With PBEsol+DMFT at 600 K, we obtain for Ba₂RhO₄ in I4/mmm (double counting: following, kelvin: 600) a relative DMFT spectral weight of the magnetic ions at the poorer gap edge (taken as 0 for no gap or a gap set by a wide band) of 0.0 %.
Calculations on lead(II) metasilicate in I4̄ with r2SCAN meta-GGA yield an E_form of -2.3 eV/atom. Measurements on PbSiO3 (phase not stated) find a formation enthalpy of -1147.7 kJ/mol, or -2.379 eV/atom (298 K).
Calculations on PaNI in R3̄m with HSE06 hybrid DFT yield a computed smallest valence-to-conduction band separation at the same k-point of 0.76 eV.
Calculations on indium monobismuthide in P6/mmm with r2SCAN meta-GGA yield a theoretical density of 8.92 g/cm³, a cohesive energy of 2.28 eV/atom and a total DOS at the Fermi energy of 0.471 per eV per atom.
With r2SCAN meta-GGA, we obtain for orthorhombic sodium perchlorate a theoretical density of 2.57 g/cm³, a decomposition energy (negative if stable) of 66 meV per atom and a cohesive energy of 2.94 eV/atom. As measured, it has a density of 2.5 g/cm³ (orthorhombic, single crystal) and a cohesive energy of 2.818 eV per atom.
With HSE06 hybrid DFT, we obtain for Hg₂GeTe₄ in I4̄2m a computed bandgap energy of 0.1 eV. When Hg2GeTe4 (I-4) is measured, the band gap is 0.4 eV (polycrystal, Goldsmid-Sharp estimate from the measured Seebeck maximum).
Calculations on potassium hexafluoroiodate(V) in F4̄3m with PBE0 yield a computed bandgap energy of 6.0 eV.
Calculations on LuOF in P4/nmm with r2SCAN+rVV10 yield an atomic volume of 12 Å^3/atom.
Calculations on Sc₂TcRu in Fm3̄m with DFT (PBEsol) yield a magnetization M of 0.0 μB per atom.
Calculations on vacancy-ordered double perovskite Rb2SnBr6 in Fm-3m with HSEsol yield a computed bandgap energy of 2.4 eV.
Calculations on MnOCl in P21/m with r2SCAN+U yield an atomic volume of 17 Å^3/atom.
Calculations on LaCdPO in R3̄m with HSE06 hybrid DFT yield an atomic volume of 20 Å^3/atom.
Calculations on ZrIrBi in F-43m with r2SCAN+rVV10 yield an E_form of -0.8 eV/atom.
Calculations on ThAu₂In in Fm3̄m with r2SCAN meta-GGA yield an E_form of -0.7 eV/atom.
Calculations on WFeSi in Pnma (spin polarisation off) with r2SCAN meta-GGA yield a computed bandgap energy of 0.0 eV.
With r2SCAN with spin-orbit coupling, we obtain for Cs₂CuSb in Cmcm (temperature: 600, doping: 20) a conductivity effective mass at an electron concentration of 10²⁰ cm⁻³ and 600 K of 0.69 mₑ, a doping-optimized n-type power factor at 600 K for a 10 fs scattering time of 51.5 μW/(cm K²), a doping-optimised n-type power factor along the most favourable axis at 600 K for a 10 fs scattering time of 72.0 μW/(cm K²), a hole conductivity effective mass m*_c (p = 10²⁰ cm⁻³, T = 600 K) of 4.37 mₑ, a p-type power factor maximised over carrier concentration at 600 K for a 10 fs scattering time of 14.3 μW/(cm K²) and a maximum p-type power factor along the best axis at 600 K (τ = 10 fs) of 36.9 μW/(cm K²).